r2SCAN predicts that rhombohedral In3GaSb4 (R3m, rhombohedral) has a cell volume per atom of 34 A^3/atom.
PBE gives La2MnVO6 (Fm-3m) (remark: not the ground state) a density of states within about 0.2 eV of the Fermi energy of 0.846 states/eV per atom, a spin polarisation near the Fermi level of 79.91 % and a maximum site-projected spin moment of 3.405 μ_B.
PBEsol predicts that orthorhombic Ti2SnSiO8 (Pmmm, orthorhombic) has a calculated Eg^dir of 1.293 eV.
When SiO2 (Fd-3m) at ambient pressure is measured, the volume is 15.04 Å³/atom (diffraction). PBE gives beta-cristobalite silica (Fd-3m, cubic) (at 3 GPa) a cell volume per atom of 17 A^3/atom.
PBEsol+U predicts that hexagonal LuZn3PAs2 (P-6m2, hexagonal) (+1% uniaxial strain along [0001]) (remark: doubtful) has a hole conductivity effective mass (directional harmonic mean) of 0.190 m0.
Measurements on MnZn3 (Pm-3m) find a = 3.85 Å (L1_2, alpha, stable below 320 C). PBE gives L12 MnZn3 (Pm-3m, cubic) (remark: not the ground state) a density of 7.534 g cm⁻³, an average nearest-neighbor distance of 2.695 Å, a unit-cell edge length a of 3.811 Å and a ⟨dNN⟩ (Mn site, 12-fold coordination) of 2.695 Å.
PBE gives orthorhombic GaTa (Cmmm, orthorhombic) (+1.5% uniaxial strain along [010]) a cell volume per atom of 17 A^3/atom.
LDA gives orthorhombic Re3Ir5 (Pmm2, orthorhombic) a cell volume per atom of 14 A^3/atom.
r2SCAN predicts that rock-salt indium arsenide (+1.6% biaxial strain in the (111) plane) has a lowest zone-centre optic mode frequency (negative when imaginary) of 103.8 cm^-1.
r2SCAN gives Ru2O3 (C2/c) a DOS at EF of 0.186 states/eV per atom.
PBE gives Sn2GeSeTe2 (P3m1) (+3% shear strain between [1-100] and [0001]) (remark: doubtful: the gap is so narrow that the bands may be inverted) an electron effective mass m* of 0.11 m0.
PBE gives trigonal MgHg5S3Se3 (P3m1, trigonal) a density of 6.684 g cm⁻³, an average nearest-neighbor distance of 2.605 Å, a unit-cell edge length a of 4.303 Å, a length of lattice vector c of 21.08 Å and a ⟨dNN⟩ (Hg site, 4-fold coordination) of 2.657 Å.
SevenNet-0 (machine-learned potential) gives trigonal Ba2CaSn3O9 (P-3m1, trigonal) (remark: without LO-TO splitting) a maximum zone-center phonon frequency (no LO-TO splitting) of 739 cm^-1.
PBE gives cubic SrNaIn2 (Fm-3m, cubic) (-2.4% uniaxial strain along [110], other dimensions held) a lowest zone-centre optic mode frequency (negative when imaginary) of 55.28 cm^-1.
Measurements on NiMoO4 (C2/m) find a formation enthalpy of -251.3 kcal/mol (298 K). PBE+U predicts that alpha-NiMoO4 (C2/m) has a heat of formation of -1.8 eV atom⁻¹.
PBE gives rhombohedral AgTaP2 (R-3m, rhombohedral) (at 2.5 GPa) a cell volume per atom of 17 A^3/atom.
WC gives rhombohedral Ta4VC5 (R-3m, rhombohedral) a density of states within about 0.2 eV of the Fermi energy of 0.382 states/eV per atom.
PBEsol predicts that orthorhombic Co3Pt3Al2 (Fmmm, orthorhombic) (spins ferromagnetic) has a unit-cell edge length a of 7.162 Å, a lattice parameter b of 7.483 Å, a length of lattice vector c of 7.738 Å, a density of 13.07 g cm⁻³ and an average nearest-neighbor distance of 2.589 Å.
GLLB-SC predicts that a nanosheet of HfS2 (hafnium disulfide) (+2% uniaxial strain along a shortest lattice vector) has a calculated Eg^dir of 3.218 eV.
Experiment gives unstrained Ni3B (Pnma) a band gap of 0 eV (a metal, no gap). PBEsol predicts that Ni3B (Pnma) (-2.4% uniaxial strain along [010]) has a calculated E_gap of 0.0 eV.
PET-OMat-S (machine-learned potential) gives orthorhombic IrCo2Ni (Pmm2, orthorhombic) (remark: without LO-TO splitting) a maximum zone-center phonon frequency (no LO-TO splitting) of 259 cm^-1.
PBEsol gives tetragonal CsInCl4 (P4_2/nmc, tetragonal) (-1.5% biaxial strain in the (001) plane) an out-of-plane strain ε⊥ for the (001) orientation of 0.595 %.
PET-MAD-S 1.6 (machine-learned potential) gives tetragonal TaP (tantalum phosphide) (I4_1md, tetragonal) a GH of 98.13 GPa, a polycrystalline Young's modulus (Hill) of 246.5 GPa, a C11 of 298.7 GPa, a C12 of 128.4 GPa, a C13 of 109.3 GPa and a C33 of 237.4 GPa.
Experimentally, H2S (P42) has a volume of 15.50 Å³/atom (diffraction). rev-vdW-DF2 gives tetragonal H2S (hydrogen sulfide) (P4_2nm, tetragonal) a cell volume per atom of 14 A^3/atom.